Simulation summary

Crystal & Symmetry & experiment & Method & Remark & Formation energy [eV per atom] \\
\hline
ordered Mg$_{0.5}$Cd$_{0.5}$Te & #8 & - & DFT (PBEsol) & - & -0.60 \\
HfZrCN & #123 & - & DFT (PBEsol) & - & -1.48 \\
B2 SrCd & - & - & PBEsol+D3(BJ) & - & -0.33 \\
SrIn$_2$ & #194 & - & DFT (PBEsol) & - & -0.51 \\
ZrW$_2$ & #227 & - & WC & - & -0.14 \\
TiTaCu$_2$ & #123 & - & DFT (PBEsol) & - & 0.05 \\
LaCuSi & #194 & - & DFT (PBEsol) & - & -0.62 \\
wurtzite HgS & - & HgS (cinnabar, P3121): formation enthalpy -13.9 kcal/mol (red form) & LAK & doubtful: it includes the strain energy of another functional's geometry & -0.04 \\
Pd$_2$CuIn & #187 & - & r2SCAN+D3(BJ) & - & -0.16 \\
NaCdSi & #129 & - & r2SCAN meta-GGA & - & 0.09 \\
AgInTe2 & I-42d & formation enthalpy -115.1 kJ/mol, or -0.2982 eV/atom (powder, 298 K, solid-state EMF at 420-489 K) & DFT-LDA & - & -0.21 \\
Au$_2$AgSn & #187 & - & MACE-MPA-0 (machine-learned potential) & - & -0.03 \\
SbAl$_3$As$_4$ & #215 & - & DFT-LDA & doubtful: it includes the strain energy of another functional's geometry & -0.16 \\
V$_2$TlS$_2$ & #139 & - & DFT (PBE) & - & -0.65 \\
NbTa$_2$VC$_4$ & #123 & - & DFT (PBEsol) & - & -0.59 \\
MgCuP & P63/mmc & - & PET-OMat-S (machine-learned potential) & - & -0.40 \\